First-principles data

Task: estimate the r2SCAN+D3(BJ)-ATM result for Ta5VPt2 (#115).
Answer: electronic DOS in a window of about ±0.4 eV centered on the Fermi energy 0.840 states/eV per atom, spin polarization ratio near the Fermi energy 11.74 % and maximum atom-resolved spin moment 1.220 μ_B

Q: What does DFT-r2SCAN give for Zr2TaSi2 (#127)?
A: The unit-cell parameter a is 6.859 Å, the c lattice constant is 3.747 Å, the mass per unit volume is 7.906 g/cm^3, the average nearest-neighbor distance is 2.592 Å and the average bond length from Ta to its 4 closest atoms is 2.710 Å.

Q: What does DFT-r2SCAN give for LaCuAuGe2 (I-4m2)?
A: The ΔH_f is -0.62 eV/atom.

Task: estimate the rev-vdW-DF2 result for the (010) surface of Sc5MoN6 (C2/m) (14.0 Å film).
Answer: work function Φ 2.85 eV

Q: What does r2SCAN+SOC give for the TaSiC2(010) surface (#8) (film thickness 6.5 Å) (remark: doubtful: it includes the strain energy of another functional's geometry)?
A: The specific surface energy is 2.00 J/m^2.

Task: estimate the DFT-r2SCAN result for TiFe2Si (#225).
Answer: shear modulus (VRH average) 171.4 GPa, isotropic Young's modulus in the Voigt–Reuss–Hill (VRH) scheme 418.9 GPa, elastic tensor component C11 490.5 GPa, elastic tensor component C12 131.6 GPa, elastic tensor component C44 166.2 GPa and isotropic Poisson ratio (VRH) 0.222

Q: What does r2SCAN+SOC give for LaHfNbN3 (#11) (remark: doubtful: it includes the strain energy of another functional's geometry)?
A: The ΔH_f is -1.60 eV/atom.

Q: What does PET-OMAD-S (machine-learned potential) give for Sc2Te3 (#70)?
A: The mean atomic volume is 28.5 Å³ per atom.
When it is measured, the volume is 29.41 Å³/atom (298 K, diffraction).